DFT results

DFT-r2SCAN run on Ba27O28 (I4/mmm) finished: theoretical VBM–CBM gap = 2.39 eV
DFT-r2SCAN run on LaPd7 (P63/mmc) finished: compression modulus = 145 GPa
DFT-r2SCAN run on WLi2O4 (I-4) finished: cell volume per atom = 13.4 Å³ per atom [experimental value: WLi2O4 (C2/c): volume 10.36 Å³/atom (diffraction)]
r2SCANh run on GdBa35Ge16O4 (Pm) finished: cell volume per atom = 35.9 Å³ per atom